DFT results

ScBi₃O₆ [Iba2] was studied in DFT-r2SCAN, where its V/N equals 16.4 Å³ per atom.
Within DFT-r2SCAN, CsSbF₆ [R3̄] is found to have a net spin moment of 0.00 Bohr magnetons per atom.
Within r²SCAN+rVV10, Ba₂SiTe₂S₂ [P1̄] is found to have a heat of formation of -1.56 eV atom⁻¹.
Within r²SCANh, Ti₁₆MgCa₇O₄₀ [Fmm2] is found to have a density of 3.51 g/cm³ and an energy above the lowest-energy combination of other phases of 43 meV per atom.
Within DFT-r2SCAN, ZnNi₂Fe₅Sb₁₆ [P2/m] is found to have a theoretical band gap of 0.00 eV.
Within r²SCAN+rVV10, Sn₂InAgBa [I4̄m2] is found to have a density of 6.96 g/cm³, an energy above the lowest-energy combination of other phases of 38 meV per atom, an E_coh of 3.45 eV atom⁻¹ and an electronic density of states at the Fermi level N(E_F) of 0.19 per eV per atom.
SnB₂O₃F₂ [P31m] was studied in DFT-HSE06, where its theoretical band gap equals 5.80 eV. Experimentally, it has a band gap of 5.1 eV (powder, UV-vis reflectance).
Within DFT-r2SCAN, GaTi₄C₂ [Cmcm] is found to have a net spin moment of 0.00 Bohr magnetons per atom.
BaGe₄O₉ [C2] was studied in DFT-HSE06, where its V/N equals 13.1 Å³ per atom. In the lab, BaGe4O9 (P3) shows a volume of 13.17 Å³/atom (diffraction).
Within the study of a defect in HSE06 (with r²SCAN's lattice and size correction), the point defect Ra_Ti in Ti₂SrBaO₆ [I4mm] is found to have an acceptor transition level of the defect above the valence band maximum (HSE06) of 1.63 eV and a HSE06 ionization energy of the deepest defect level, measured from the nearer band edge of 1.63 eV.
Au₃Pd₄Ca [Pmma] was studied in DFT-r2SCAN (remark: +2.83 eV and +2.34 eV on other faces), where its ΔE_OOH* (r2SCAN) equals 2.68 eV.
MoCu₆O₈ [Pm3̄] was studied in DFT-HSE06, where its V/N equals 10.8 Å³ per atom.
Within r²SCAN+rVV10, pyrite-type PtP₂ [Pa3̄] is found to have a V/N of 15.5 Å³ per atom. Experiment gives it a volume of 15.40 Å³/atom (diffraction).
Within DFT-r2SCAN, A15 SnZr₃ is found to have a G of 48 GPa and a modulus of elasticity of 126 GPa.
The (1 0 0) surface of Al₄Ta₁₁ [P4₂/mnm] was studied in DFT-r2SCAN, where its vacuum work function equals 4.46 eV.
Within DFT-HSE06, VBiCa₂O₆ [Cmc2₁] is found to have a theoretical band gap of 4.11 eV.
The (30-2) surface of ScTi7Ta8C16 [P-1] was studied in DFT-r2SCAN, where its vacuum work function equals 3.67 eV.
Sn3GeTe4 [R3m] was studied in HSE06 with spin-orbit coupling, where its theoretical band gap equals 0.18 eV.
Mo₄N₃ [P6₃/mmc] was studied in DFT-r2SCAN, where its K_0 equals 350 GPa.
Within DFT-r2SCAN, the (112̄3) surface of Ni₆YGe₄ [R3̄m] is found to have a surface formation energy of 1.11 J/m2.
beta-V₂O₅ was studied in DFT-HSE06, where its theoretical minimum direct energy gap equals 3.21 eV. Measurements on V2O5 (Pmmn) find a smallest direct gap of 2.3 eV (powder, diffuse reflectance).
The (2 1 0) surface of cubic TaScPb₂O₆ was studied in DFT-r2SCAN, where its ionisation energy equals 5.23 eV.
The (010) surface of NbMoO4 [Cmmm] was studied in r²SCAN+U+rVV10, where its EA (semi-local DFT) equals 4.63 eV and its ionization potential (semilocal DFT) equals 5.43 eV.
C15 Ir₂Tm was studied in DFT-r2SCAN, where its heat of formation equals -0.93 eV atom⁻¹.